Simulation summary

NiAgGa4 (P4/mmm) by WC → density of states within about 0.2 eV of the Fermi level 0.364 states/eV per atom
MgMnTeO6 (P312) by LDA (remark: not the ground state) → net magnetic moment 0.33 μB per atom
ZnHg$_4$SeTe$_4$ (Imm2) by PET-OMAD-S (machine-learned potential) → shear modulus (Hill average) 13.79 GPa, Young's modulus (Hill average) 37.43 GPa, Poisson's ratio (Hill average) 0.357, longitudinal speed of sound in a polycrystal 2.868 km/s, transverse speed of sound in a polycrystal 1.352 km/s, elastic Debye temperature 142.6 K
BaAg$_2$Pd (Cmcm), +1.6% biaxial strain in the (100) plane by HSE06 → density of states within about 0.2 eV of the Fermi level 0.284 states/eV per atom
IrSn8 (P-62m) by r²SCAN → density 8.171 g/cm³, mean distance to the nearest neighbour 2.900 Å, lattice constant a 8.041 Å, lattice constant c 4.144 Å, mean distance from the Ir site to its 9 nearest neighbours 2.825 Å
HfFeCoIn (F-43m) by r²SCAN → density of states within about 0.2 eV of the Fermi level 0.243 states/eV per atom, mean Fermi velocity 1.976 10⁵ m/s
Y$_3$Sc$_2$SiTe$_5$ (C2/m), +0.8% biaxial strain in the (010) plane by r²SCAN+D3(BJ) → volume 29.5 Å³ per atom
C$_{12}$H$_{14}$Cl$_4$N$_4$O$_2$Pt (P$\bar{1}$), at 4.5 GPa by GLLB-SC (remark: doubtful) → hole mass (harmonic mean over directions) 4.570 m_e
Zr$_3$VIn$_2$C$_2$ (P3m1) by PBEsol → lowest optical phonon at the zone centre (negative if imaginary) 65.55 cm⁻¹
β-B2O3 (Cmc21) by PBEsol → density 3.078 g/cm³, mean distance to the nearest neighbour 1.429 Å, lattice constant a 7.840 Å, lattice constant b 4.630 Å, lattice constant c 4.139 Å, shortest distance from B to another atom 1.382 Å [measured: density = 3.11 g/cm³ (B2O3-II), a = 7.804 Å (powder X-ray diffraction, on the paper's own axes)]
Sn$_3$PtS$_7$Te (R3m) by PBEsol → elastic constant C13 24.91 GPa, elastic constant C33 104.2 GPa, elastic constant C44 27.00 GPa, Poisson's ratio (Hill average) 0.249, longitudinal speed of sound in a polycrystal 3.770 km/s, transverse speed of sound in a polycrystal 2.179 km/s
CaScMg$_4$Cu$_4$ (P$\bar{1}$) by PBEsol → density of states within about 0.2 eV of the Fermi level 0.565 states/eV per atom
Al$_5$Sc$_3$ (Cmmm), on the lattice of Mg5Sc3 by PBEsol → mean distance to the nearest neighbour 3.022 Å, mean distance from the Al site to its first shell of neighbours 3.231 Å
ZnIn$_2$GeAs$_4$ (I$\bar{4}$2m), on the lattice of ZnIn2SnAs4 by PET-OMat-S (machine-learned potential) → bulk modulus 41 GPa
SrCaSn$_2$O$_6$ (P4/mmm) by PBEsol → lowest optical phonon at the zone centre (negative if imaginary) -206.2 cm⁻¹, mean electronic relative permittivity 4.233, long-wavelength refractive index (mean over directions) 2.058
BaHfV$_2$O$_8$ (P$\bar{3}$m1) by r²SCAN (remark: doubtful) → hole mass (harmonic mean over directions) 2.141 m_e
CoNiPd$_4$ (Amm2) by PET-OMat-S (machine-learned potential) → bulk modulus 163 GPa
TiMo3Se6Te2 (Imm2), +2.25% biaxial strain in the (010) plane by r²SCAN+D3(BJ) → volume 22.7 Å³ per atom
Al2SeS (P21/m), on the lattice of Ga2SeS by PET-OMAD-S+D3(BJ) (machine-learned potential) → shear modulus (Hill average) 20.25 GPa, Young's modulus (Hill average) 52.83 GPa, Poisson's ratio (Hill average) 0.304
Pd$_5$CdSb (P4/mmm) by HSE06 → calculated band gap 0.00 eV
Ti$_2$MoC$_2$ (P$\bar{6}$m2) by PBEsol → volume 11.9 Å³ per atom
TiNBr (R$\bar{3}$m) by DSH → calculated smallest direct gap 2.826 eV
PbTi$_3$O$_7$ (P2$_1$/m), -3% uniaxial strain along [010] by r²SCAN → lattice constant a 6.683 Å, lattice constant b 3.700 Å, lattice constant c 10.94 Å, density 5.753 g/cm³, mean distance to the nearest neighbour 1.902 Å, shortest distance from Ti to its first shell of neighbours 1.772 Å [measured: unstrained PbTi3O7 (monoclinic, P21/m): density = 5790 kg/m³, or 5.79 g/cm³]
CaPbTe$_2$ (P4/mmm) by vdW-DF-cx → hole mass (harmonic mean over directions) 0.122 m_e, Poisson's ratio (Hill average) 0.262, longitudinal speed of sound in a polycrystal 3.659 km/s, transverse speed of sound in a polycrystal 2.079 km/s, elastic Debye temperature 214.3 K